First-principles data

Ca2CuO3 in Immm by r2SCAN -> net moment 0.0 μB/atom
SrMg2Bi2 in P-3m1 by r2SCANh -> theoretical least direct gap 1.45 eV, theoretical band gap with spin-orbit coupling 0.84 eV, density 5.75 g/cm³, energy above competing phases -112 meV/atom
Zn2InGaO5 in P63/mmc, hexagonal by r2SCAN+rVV10 -> density 6.27 g/cm³, energy above competing phases 17 meV/atom, cohesive energy 4.46 eV/atom
Ag16BiAl15Se8S24 in P1, (1-32) surface by r2SCAN -> surface energy 0.5 J/m2
pyrochlore Bi2Ru2O7 by PBEsol -> net moment 0.0 μB/atom
TiS2 in R-3m, rhombohedral, Zr interstitial (Zr_i) by a hydrogen-like model (on r2SCAN+rVV10's band mass) (remark: a hydrogen-like estimate) -> defect's donor level by HSE06, below the conduction-band bottom 0.00 eV, defect's deepest level by HSE06, from the nearer band edge 0.06 eV
Ti2Sn in P63/mmc, hexagonal by PBEsol -> density 6.71 g/cm³, energy above competing phases 10 meV/atom, states at Fermi level 0.32 per eV per atom
FeAlTiO5 in Cmc21, orthorhombic, neutral vacancy on the O sublattice (VO) by r2SCAN+U -> change of the net moment by a vacancy 2 μB
Li2W2O7 in P-1, triclinic by r2SCAN -> net moment 0.0 μB/atom
Zr8O3N2(001) surface in C2/m, monoclinic by r2SCAN -> work function 3.8 eV
ordered Mg0.25Zn0.75O in Cm, monoclinic by DD-RSH-CAM with spin-orbit coupling -> theoretical band gap 4.7 eV; vs measured: Mg0.25Zn0.75O (alloy, wurtzite, P63mc): band gap = 3.8 eV (film, 300 K, optical absorption)
Mg2Pt3Sn2(01-15) surface in R3m, rhombohedral by r2SCAN -> surface energy 0.9 J/m2
Ba7In3O2(021) surface in Cmmm, orthorhombic by r2SCAN -> surface energy 0.5 J/m2
KSn3As3(001) surface in Pnma, orthorhombic by r2SCAN -> surface energy 0.2 J/m2
orthorhombic CrVO4 by r2SCAN+U -> net moment 0.0 μB/atom
Laves phase Mg2Cu3Si by r2SCAN -> elongation of the equilibrium shape 1, flatness of the equilibrium shape 1.02, share of the equilibrium shape on its main form of face 42 %, mean surface energy of the equilibrium shape 1.35 J/m², formation energy of a 5 nm particle -0.094 eV per atom, sphericity of the equilibrium shape 0.96
Ir2BeGa in Fm-3m, cubic, Co interstitial (Co_i) by r2SCAN -> change of the cell's net moment with one Co atom added 2.48 μB
GaSn15O32 in Fmmm, orthorhombic by B3LYP -> density 6.67 g/cm³, energy above competing phases 44 meV/atom
EuGa2Te4 in Cccm, orthorhombic by r2SCAN+rVV10 -> volume 32 Å³/atom
orthorhombic Ca3AsN, neutral vacancy on the N sublattice (VN), nitrogen chemical potential at its upper limit by r2SCAN -> defect formation energy 3.7 eV
Er3As2Te(10-12) surface in P-3m1, trigonal by r2SCAN (remark: on (10−12), with the saddle 0.23 eV below the gas) -> barrier to splitting gaseous H2O in r2SCAN 0.00 eV
PN5S3F2(32-51) surface in R3m, rhombohedral by r2SCAN+rVV10 -> surface energy 0.1 J/m2
CsNaTe(001) surface in P4/nmm, tetragonal by HSE06, as a correction to r2SCAN -> ionisation energy by HSE06 3.29 eV, electron affinity by HSE06 0.36 eV
Ga4SiO8 in C2/m, monoclinic by r2SCANh -> theoretical band gap 4.4 eV
Ca(SCN)2 in C2/c, monoclinic by r2SCAN+rVV10 -> net moment 0.0 μB/atom
Lu2W3O12 in Pbcn, orthorhombic by HSE06 -> theoretical least direct gap 6.34 eV, density 5.21 g/cm³, energy above competing phases -65 meV/atom
Mn3CoP4 in Pm by r2SCAN -> energy of the cheapest swap of two unlike atoms 0.27 eV
Hf4N3 in C2/m, (31-1) surface, slab: large by r2SCAN -> adsorption energy of H by r2SCAN -0.60 eV
GaHf3N2 in P63/mmc, (10-10) surface by RPBE -> adsorption energy of O by RPBE -1.969 eV
hexagonal RbMgF3 in P63/mmc by r2SCAN -> volume 14 Å³/atom
Cu16Fe7InSn8Se32 in I-42m, tetragonal by r2SCAN -> density 5.58 g/cm³, energy above competing phases 33 meV/atom, cohesive energy 3.56 eV/atom, states at Fermi level 0.08 per eV per atom
YSc2N3 in C2/m, monoclinic by r2SCAN -> density 4.89 g/cm³, energy above competing phases 57 meV/atom, cohesive energy 6.47 eV/atom